crystal & symmetry & case & method & volume [Å^3/atom] & expt. \\
\hline
PbFCl & P6$_3$/mmc & +1% uniaxial strain along [0001] & PBEsol & 21 & unstrained PbFCl (P4/nmm): volume = 20.40 Å³/atom (diffraction) \\
lanthanum manganese iron oxide (La$_4$MnFe$_3$O$_{12}$) & P$\bar{1}$ & - & PBE+U & 13 & - \\